Calculated properties

[AM05] zinc-blende CdTe, in the HgTe lattice (remark: without LO-TO splitting): highest zone-center phonon frequency = 135 cm⁻¹ [experimental value: unstrained CdTe (F-43m): highest zone-centre phonon = 141 cm⁻¹ (Raman scattering)]
[r2SCAN] L10 MnGa (P4/mmm) (remark: without LO-TO splitting): highest zone-center phonon frequency = 251 cm⁻¹
[PBE] monoclinic Co3Ir3MoTi (Pm): volume = 13.2 Å³ per atom
[CHGNet 0.3.0 (machine-learned potential)] Sc3InN4 (R-3m), +0.75% uniaxial strain along [1-100]: energy relative to the unstrained cell = 0.352 meV/atom, uniaxial stress, positive in tension = 1.293 GPa